DFT results

ThNiPb [F-43m] / r²SCAN+rVV10 / computed Eg (direct): 0.546 eV
rubidium metavanadate (RbVO3) [Pbcm], (010) facet, film 5.7 angstroms in thickness / BLYP / computed Eg (direct): 3.040 eV [experimental value: bulk RbVO3 (Pbcm): band gap 3.1 eV (powder, 295 K, diffuse reflectance)]
hafnium monosulfide (HfS) [I41md], (110) facet, film 13.1 angstroms in thickness / HISS / computed Eg (direct): 0.569 eV
NaP, (001) film, about 10 Å thick, with Li for the outermost Na / HSEsol / computed Eg (direct): 2.058 eV
Li5CuO4 [P-1] / HSE06 / computed Eg (direct): 2.840 eV
K2MgH3F [Immm] / HSE06 / computed Eg (direct): 5.007 eV / orientationally averaged effective hole mass (harmonic average): 1.593 m₀
Rb2NbO3F, film with its surfaces parallel to the (100) planes, t ≈ 10 Å, outermost Rb atoms replaced with Na / HSEsol / computed Eg (direct): 2.983 eV
ScSiSe3 [R-3], 2D sheet, 1 layer thick / HSE06+D3(BJ) / computed Eg (direct): 2.239 eV / orientationally averaged effective hole mass (harmonic average): 0.299 m₀
MgPSe3 [R-3], 2D sheet, 1 layer thick / optB86b-vdW / computed Eg (direct): 2.146 eV
Ag2HgSiSe3Te [Cm], (010) surface, 16.7 Å film / HISS+SOC / computed Eg (direct): 1.767 eV
dirubidium oxide (Rb2O) [R-3m], (11-20) facet, film 6.3 angstroms in thickness / HSE06 (remark: doubtful: the cells may differ in a second way, such as a distortion that only some of them made, so their differences needn't come from the stated change) / computed Eg (direct): 1.225 eV
LiCl2 [P-1], (100) surface, 10.5 Å film / HSE06 / computed Eg (direct): 4.319 eV
Ba4GeBr4 [C2/m], (010) facet, film 9.5 angstroms in thickness / HSE06 / computed Eg (direct): 0.817 eV
InGeI3 [Cmcm], (110) facet, film 16.5 angstroms in thickness / HSE06 (remark: doubtful: the cells may differ in a second way, such as a distortion that only some of them made, so their differences needn't come from the stated change) / computed Eg (direct): 2.484 eV
hafnium triselenide (HfSe3) [P21/m] / r2SCAN / computed Eg (direct): 0.933 eV
BZO (BaZrO3) [R-3c], (10-10) facet, film 6.8 angstroms in thickness / HSEsol / computed Eg (direct): 5.260 eV [experimental value: bulk BaZrO3 (cubic perovskite, Pm-3m): smallest direct gap 4.89 eV (UV-visible transmittance)]